- ordered InP0.6Sb0.4 (C2): r2SCAN lattice parameter a 13.73 angstrom, unit-cell edge length b 6.163 angstrom, unit-cell parameter c 9.714 angstrom, crystal density 5.185 g/cm3, average nearest-neighbor distance ⟨d_NN⟩ 2.618 angstrom, β (conventional cell) 134.8 °
- BaUSi2O8 (Cmcm), V_O⁰ (site 3 of 5), 24-atom simulation cell: r2SCAN (remark: doubtful: differences from other cells or methods may come from unequal k-meshes, smearings or other settings) largest local spin magnetic moment μ_spin 1.667 Bohr magnetons
- CaInAlF6 (P312), Cu_i⁰, 27-atom simulation cell: HSE06 calculated largest spacing between adjacent energy levels near the Fermi level 2.024 eV, calculated ε(lowest unoccupied) − ε(highest occupied) 1.030 eV, M_tot per cell 1 Bohr magnetons, largest local spin magnetic moment μ_spin 0.185 Bohr magnetons
- Sb2S3 (P-1), 2D form, 2 monolayers: r²SCAN+D3(BJ) average nearest-neighbor distance ⟨d_NN⟩ 2.450 angstrom, thickness between the outermost atoms 7.820 angstrom, average layer spacing d_avg 5.138 angstrom
- In6PAs2Sb3 (Cm), As_i⁰, relative to the pure elements, supercell of 24 atoms: r2SCAN formation energy 2.20 eV
- Ba2Ag4BiAs3 (P-4m2), Ag_As⁰ (4-fold site), relative to the pure elements, supercell of 30 atoms: PBEsol (remark: doubtful) formation energy 0.25 eV
- B2 PdAl (Pm-3m), Fe substituting for Pd, 1 in 16: LDA near-Fermi-level density of states (DOS, window half-width ≈ 0.4 eV) 0.378 states/eV per atom, M_tot per cell 0.002 Bohr magnetons, largest local spin magnetic moment μ_spin 0.001 Bohr magnetons
- NaHoS2 (R-3m): PBEsol (remark: not the ground state) mean atomic volume 21.9 Å^3/atom; vs experiment: volume 22.39 Å³/atom (293 K, diffraction)
- ordered Cs0.8K0.2Au (110) (P4/mmm), 11.7 Å thick film: r2SCAN γ_surf 0.20 J/m^2
- YFBr2 (Immm), sheet, 1 layer: rVV10 E_vac − E_CBM 3.86 eV
- GaSH (P1), As_S (site 1 of 2), 1-in-8 replacement: r²SCAN+rVV10 (remark: doubtful: the cell isn't fully relaxed) energy of substitution 2.32 eV
- CuAl2O4 (I4_1/amd), Mg_Cu, 1-in-4 replacement: r2SCAN spin polarisation of the electronic states near the Fermi level -91.05 %, M_tot per cell 3 Bohr magnetons, largest local spin magnetic moment μ_spin 0.721 Bohr magnetons
- SrAgIn2 (R-3m): HSE06 calculated bandgap 0.00 eV
- NaRhSe2 (R-3m): r2SCAN formation energy per atom -0.84 eV/atom
- RbNbAsO5Cl (100) (P4/nmm), 10.0 Å thick film: r2SCAN E_vac − E_VBM 7.62 eV
- lacunar spinel V4GeSe8: PET-OMat-S (machine-learned potential) lowest optical phonon frequency at Γ (imaginary shown as negative) 67.70 1/cm
- Pd3AgSe6 (R3), neutral Se-on-Pd antisite (site 2 of 3), 40-atom cell, from the pure elements: LAK (remark: doubtful: it includes the strain energy of another functional's geometry) formation energy 2.35 eV
- MgPbBr4 (P2/m), 2D form, 1 ML: rVV10 reciprocal of the direction-averaged inverse hole effective mass 0.909 m_0
- CsRbMnI6 (F-43m): MS0 (remark: doubtful) reciprocal of the direction-averaged inverse hole effective mass 0.954 m_0
- Ga7N3As4 (R3), S substituting for N, 1 in 6: r²SCAN+D3(BJ) energy of substitution 0.07 eV
- Li2SrAsH (Cmcm), V_Sr⁰, 40-atom simulation cell: PBEsol+D3(BJ) (remark: doubtful) M_tot per cell 0.001 Bohr magnetons
- HfGeO4 (010) (P2_12_12), 10.0 Å thick film: HSE06 calculated bandgap 4.70 eV
- LaY5N6 (C2/m): r²SCAN+rVV10 (remark: doubtful) conduction-band effective mass 0.20 m_0
- CsTl4I5 (010) (Immm), 10.6 Å thick film: LDA E_vac − E_VBM 5.39 eV
- SrLa2S2F4 (I4/mmm): r²SCAN+SOC formation energy per atom -3.73 eV/atom
- SnBr2 (10-11) (P6_3/m), 8.1 Å thick film: HSE12s calculated bandgap 3.62 eV; vs experiment: bulk SnBr2 (Pnma): band gap 3.4 eV (powder, 300 K, diffuse reflectance)
- MoCrC (11-20) (P3m1), 7.3 Å thick film: HSE06 near-Fermi-level density of states (DOS, window half-width ≈ 0.2 eV) 0.556 states/eV per atom
- IrPt3Ge4 (Pm), Ir_Pt⁰ (site 2 of 3), relative to the pure elements, supercell of 32 atoms: PET-OMAD-S (machine-learned potential) formation energy 0.25 eV
- ordered Hf0.5Ti0.5N (11-20) (P6_3/mmc), 6.1 Å thick film: mBEEF near-Fermi-level density of states (DOS, window half-width ≈ 0.2 eV) 0.308 states/eV per atom
- InGaSSe (P3m1), sheet, 1 layer: LDA E_vac − E_CBM 4.89 eV
- CaSnSe2 (P4/mmm): LDA calculated bandgap 0.00 eV
- Zr4CoAg (101) (P4/mcc), 8.3 Å thick film: r2SCAN vacuum work function 3.44 eV